{"formula": "wurtzite-derived orthorhombic ZnSnN₂", "sg": "#33", "xc": "HSE06", "theoretical minimum direct band gap [eV]": 1.41, "theoretical band gap including spin-orbit coupling [eV]": 1.41, "density [g/cc]": 6.55, "E_compound − E_competing phases [meV/atom]": 26}
{"formula": "YInO₃", "sg": "#185", "xc": "HSE06", "theoretical minimum direct band gap [eV]": 3.90, "theoretical band gap including spin-orbit coupling [eV]": 3.60, "experiment": "band gap 3.8 eV (powder, diffuse reflectance edge)"}
{"formula": "Na8BeAl4Si7O24Cl2", "sg": "P-4", "xc": "HSE06", "theoretical minimum direct band gap [eV]": 5.92}
{"formula": "Cs2P2S6", "sg": "Immm", "xc": "HSE06", "theoretical minimum direct band gap [eV]": 2.84, "theoretical band gap including spin-orbit coupling [eV]": 2.82}
{"formula": "La₂MoO₆", "sg": "#142", "xc": "HSE06", "theoretical minimum direct band gap [eV]": 4.14, "experiment": "optical gap 3.65 eV (at an unstated temperature, by reflection spectroscopy, on a powder)"}
{"formula": "AgCuAl₂S₄", "sg": "#121", "xc": "HSE06", "theoretical minimum direct band gap [eV]": 2.60, "theoretical band gap including spin-orbit coupling [eV]": 2.58, "density [g/cc]": 3.68, "E_compound − E_competing phases [meV/atom]": 38}
{"formula": "NaCuZrSe₃", "sg": "#62", "xc": "HSE06", "theoretical minimum direct band gap [eV]": 1.04, "experiment": "optical gap 1.0 eV (at an unstated temperature, by diffuse reflectance, on a powder)"}
{"formula": "Al₃O₃(PO₄)", "sg": "#160", "xc": "HSE06", "theoretical minimum direct band gap [eV]": 7.50, "density [g/cc]": 3.34, "E_compound − E_competing phases [meV/atom]": 35}